DFT results

With DFT-PBEsol, we obtain for NbYBe₂Si₂ (P-3m1) (+1% biaxial strain in the (0001) plane) a computed band gap of 0.0 eV.
With DFT-r2SCAN, we obtain for CoSm₂O₄ (Cmce) (remark: 4f levels left out) a computed gap between filled and empty bands at the mesh's k-points, which can be wider than the band gap (0 if under 0.1 eV) of 1.27 eV.
With MS2, we obtain for ordered ScIn₀.₅Al₀.₅O₃ (R3) an electron effective mass of 0.48 m_e.
Calculations on ZrSrO₃ (Pm-3m) (at 5 GPa) with DFT-PBEsol yield a shear modulus (Hill average) of 101.8 GPa, a Young's modulus (Hill average) of 258.1 GPa, an elastic constant C11 of 386.1 GPa, an elastic constant C12 of 85.34 GPa and an elastic constant C44 of 77.97 GPa. In experiments on ZrSrO3 (perovskite, Pnma) at ambient pressure, the Young's modulus is 170 GPa.
With DFT-PBE, we obtain for LiCsTeO₄ (I-4) an elastic constant C13 of 13.49 GPa, an elastic constant C33 of 33.22 GPa and an elastic constant C44 of 7.52 GPa.
With PBE+U, we obtain for PtEuLi₄ (Pmma) a volume of 21 Å³/atom.
Calculations on rutile-type SiO₂ with PBE0@PBE yield a computed band gap of 8.3 eV. When it is measured, the optical gap is 8.75 eV (single crystal, 290 K, optical absorption threshold).
Calculations on a sheet of SnSeS (+1.5% biaxial strain in its plane) with HSE06@PBE yield an ionization potential of 6.7 eV.
With DFT-PBEsol, we obtain for In₃SrKP₄ (P-43m) a volume of 29 Å³/atom.
With DFT-r2SCAN, we obtain for FeNaO₂ (R-3m) (+1.6% uniaxial strain along [0001], other dimensions held) a magnetic moment of 1.2 μB/atom.
With r2SCAN+rVV10, we obtain for AlBN₂ (Aem2) a lattice constant a of 5.783 Å, a lattice constant b of 5.923 Å, a lattice constant c of 4.712 Å, a density of 2.708 g/cm³ and a mean distance to the nearest neighbour of 1.546 Å.
Calculations on half-Heusler BiMgLi with vdW-DF-cx yield a bulk modulus of 31 GPa.
With DFT-PBEsol, we obtain for a sheet of InSe (+2% uniaxial strain along a shortest lattice vector) a transverse strain in the plane of -0.157 %.
Calculations on β-Si3N4 (P63/m) with HSE06@PBE yield a computed band gap of 5.8 eV. When Si3N4 (amorphous) is measured, the band gap is 5.0 eV (approximate value).
Calculations on Ni₂Co₃Si₁₀ (C2/m) with PET-OMat-S (machine-learned potential) yield a lowest optical phonon at the zone centre (negative if imaginary) of 111.5 cm⁻¹.
With DFT-PBE, we obtain for Ni₅V₃B₂ (P4/mbm) a magnetic moment of 0.4 μB/atom.
With MACE-MPA-0 (machine-learned potential), we obtain for Pd₃Co₃Mg₂C₂ (P-4m2) a lowest optical phonon at the zone centre (negative if imaginary) of 24.36 cm⁻¹.
Calculations on ordered SnS₁.₂₅Se₀.₂₅Te₀.₅ (Cm) with DFT-r2SCAN (remark: doubtful: it includes the strain energy of another functional's geometry) yield a formation energy of -0.4 eV/atom.
Calculations on Ba₂OS (R-3m) (+1% biaxial strain in the (0001) plane) with DFT-PBEsol yield a lowest optical phonon at the zone centre (negative if imaginary) of 64.44 cm⁻¹, a mean electronic relative permittivity of 4.887, a long-wavelength refractive index (mean over directions) of 2.211 and a birefringence (extraordinary less ordinary index) of 0.004.
With DFT-r2SCAN, we obtain for InTaF₅ (Immm) (remark: doubtful: it includes the strain energy of another functional's geometry) a formation energy of -2.3 eV/atom.
With PBE+D3(BJ), we obtain for NiClI (R3m) (at 1 GPa) (remark: without LO-TO splitting) a highest zone-center phonon of 226 cm-1.
Calculations on Ti₂PbSrO₆ (I4mm) with DFT-PBE yield a computed band gap of 2.0 eV. Experiment gives Pb0.5Sr0.5TiO3 (alloy) an optical gap of 3.55 eV (film).
With SevenNet-l3i5 (machine-learned potential), we obtain for Cd₆S₃Se₂Te (P4/mmm) a volume of 23 Å³/atom.
With SevenNet-l3i5 (machine-learned potential), we obtain for TiFePd3Ni3 (P-4m2) an elastic constant C44 of 77.13 GPa, a Poisson's ratio (Hill average) of 0.349, a longitudinal speed of sound in a polycrystal of 5.268 km/s, a transverse speed of sound in a polycrystal of 2.536 km/s and an elastic Debye temperature of 358.8 K.